Simulation summary

Compound  Symmetry  System  Method  Remark  Calculated band gap [eV]  lab value
ordered Ga₀.₅Al₀.₅Sb  #115  -1.2% (001) biaxial strain  PBE+D3  -  0.47  -
fluorite-type In₂Au  -  +1% axial strain in the [110] direction  PBEsol+D3(BJ)  -  0.00  unstrained In2Au (Fm-3m): band gap = 0 eV (a metal, no gap)
AlB₂N₂P  #156  +0.75% (0001) biaxial strain  DFT-r2SCAN  -  0.44  -
kotulskite (PdTe)  -  under an applied pressure of 3 GPa  DFT-PBEsol  -  0.00  PdTe (NiAs type, P63/mmc) at ambient pressure: band gap = 0 eV (a metal, no gap)
Cu₂BaSe₂  #139  -1.5% (001) biaxial strain  DFT-PBEsol  -  0.25  Cu2BaSe2 (Pnma): optical gap = 1.8 eV (roughly, at room temperature, by optical transmission and diffuse reflectance, on a polycrystal)
zinc-blende GaSb  F-43m  -  rSCAN  -  0.43  band gap = 0.75 eV (zincblende, 300 K, direct)
Na3As-type Li₃P  -  +1% (11-20) biaxial strain  DFT-PBE  -  0.72  -
zincblende BeS  #216  under an applied pressure of 3 GPa  HSE06@PBE  -  4.00  BeS (F-43m) at ambient pressure: band gap = 5.5 eV
otavite (CdCO₃)  -  -  MS2  -  3.20  -
GaAs  -  shear strain of +1.5% between the [110] and [001] directions  DFT-PBE  doubtful: the gap is so narrow that the bands may be crossed or inverted  0.04  unstrained GaAs (sphalerite, F-43m): band gap = 1.43 eV (at Γ)
B2 AlCo  -  -  rev-vdW-DF2  -  0.00  band gap = 0 eV (metallic, no gap)
InP  -  -  mBJ  -  1.61  band gap = 1.34 eV (zincblende, 300 K, direct)
PtIrW₂  #25  -  DFT (LDA)  -  0.00  -
rocksalt CaTe  -  -  PBE+D3(BJ)  -  1.46  optical gap = 4.1 eV
B1 KBr  -  -  PBE0@PBE  -  6.42  band gap = 7.4 eV (rock salt, mostly low-temperature values)
zincblende ZnS  -  -1.6% axial strain in the [111] direction  PBE+D3(BJ)  -  2.31  unstrained ZnS (β, zincblende, F-43m): band gap = 3.84 eV